Computed values

## tetragonal BeGeP2 (P-4m2, no. 115)
Boltzmann equation in r2SCAN results
proportion of κ_L due to wave-like phonon tunnelling at 300 K (Boltzmann equation, r2SCAN): 0.05 %
r2SCAN Boltzmann-transport lattice thermal conductivity anisotropy (highest/lowest direction) at 300 K: 1.64
minimum over directions of the lattice thermal conductivity κ_l at 300 K from r2SCAN Boltzmann transport: 59.07 W/mK
mean relative phonon linewidth at 300 K (BTE, r2SCAN): 0.22 %
avg. lattice thermal conductivity (LTC) at 300 K with the r2SCAN meta-GGA: 84.2 W/mK

## RbLaIn4I8 (I-4)
a fit to the RPA's screening (on r2SCAN's bands) results
range-separation parameter of the model dielectric function: 1.13 Å⁻¹

## tetragonal AgCu2TaTe4 (P-42m, no. 111), temperature: 300
r²SCAN results
c-axis phonon thermal conductivity κ_ph at T = 300 K (Boltzmann transport equation, r²SCAN meta-GGA): 2.48 W/mK

## rhombohedral Br3MgNa (R-3, no. 148)
HSE06 results
calculated minimum direct band gap: 5.46 eV

## monoclinic Fe2O5W (Cc, no. 9)
r2SCAN+U results
maximum magnetic moment on an individual atom: 3.44 μB
saturation magnetization: 0.00 T
min(E_non-FM) − E_FM: -25 meV per magnetic atom

## orthorhombic Be2N3P (Cmc21, no. 36), temperature: 300
Boltzmann equation in r2SCAN results
avg. lattice thermal conductivity (LTC) at 300 K with the r2SCAN meta-GGA: 115.1 W/mK
minimum over directions of the lattice thermal conductivity κ_l at 300 K from r2SCAN Boltzmann transport: 97.76 W/mK
r2SCAN Boltzmann-transport lattice thermal conductivity anisotropy (highest/lowest direction) at 300 K: 1.40
mean relative phonon linewidth at 300 K (BTE, r2SCAN): 0.20 %
proportion of κ_L due to wave-like phonon tunnelling at 300 K (Boltzmann equation, r2SCAN): 0.18 %

## VO (Pbcm)
r²SCAN results
modulus of elasticity in shear: 104 GPa
elastic modulus: 263 GPa

## chalcopyrite AgInSe2 (I-42d)
r2SCAN+rVV10 results
calculated minimum direct band gap: 0.37 eV
expt.: band gap = 1.24 eV (chalcopyrite)

## Sc4O5 (I4/m)
PBEsol results
mass density: 4.21 g/cm³
ΔE vs. competing phases: 48 meV/atom
density of states at the Fermi level: 0.31 per eV per atom

## cubic AgLiSb (F-43m, no. 216)
r²SCAN results
ρ_ph(300 K) along the best-conducting direction (r2SCAN): 12.88 μΩ cm
ratio of the largest to the smallest principal resistivity calculated with r2SCAN: 1.00
phonon contribution to the resistivity at 77 K (Ziman formula, r2SCAN meta-GGA): 2.42 μΩ cm
r2SCAN relative temperature coefficient of the electron-phonon resistivity, d(ln ρ)/dT, at 300 K: 0.354 % per K
Drude mean free time of electrons at 300 K from the r2SCAN functional: 10.1 fs
r2SCAN plasma frequency: 6.15 eV

## rhombohedral Ge2PbSSeSn2Te3 (R3m, no. 160)
r2SCAN+rVV10 results
V/N: 28 Å³ per atom

## perovskite barium stannate
HSE06 results
calculated minimum direct band gap: 2.95 eV
expt.: smallest direct gap = 3.57 eV (cubic perovskite, single crystal, 300 K, STEM-EELS)

## rhombohedral Ba3S8V2 (R-3m, no. 166)
HSEsol results
magnetic moment: 0.0 μB per atom

## ScRuNOF6 (Imm2)
HSE06 results
calculated minimum direct band gap: 4.10 eV

## orthorhombic Co3MgNb2Sb3 (Imm2, no. 44), temperature: 300
Boltzmann equation in r2SCAN results
BTE-calculated mean phonon thermal conductivity κ_ph at 300 K using the r²SCAN functional: 13.27 W/mK
minimum over directions of the lattice thermal conductivity κ_l at 300 K from r2SCAN Boltzmann transport: 11.43 W/mK
r2SCAN Boltzmann-transport lattice thermal conductivity anisotropy (highest/lowest direction) at 300 K: 1.29
mean relative phonon linewidth at 300 K (BTE, r2SCAN): 0.53 %
proportion of κ_L due to wave-like phonon tunnelling at 300 K (Boltzmann equation, r2SCAN): 1.32 %

## trigonal AgAlCsInTe4 (P31, no. 144), temperature: 300
Boltzmann equation in PET-MAD, on a structure that the potential relaxed and DFT didn't results
ratio of coherences' conductivity κ_C to total lattice thermal conductivity at 300 K (Boltzmann equation, machine-learned force field): 21.00 %
four-phonon scattering fraction for heat-carrying phonons at 300 K (BTE, MLIP): 10.0 %
phonon MFP at 50% of cumulative κ_L at 300 K from the Boltzmann transport equation with an MLIP: 44.0 nm
κ_lat (a axis, 300 K, MLIP-BTE): 0.60 W/mK
b-axis lattice thermal conductivity at 300 K (machine-learned interatomic potential, phonon BTE): 0.60 W/mK
c-axis lattice thermal conductivity at 300 K from the Boltzmann transport equation with a machine-learned potential: 0.62 W/mK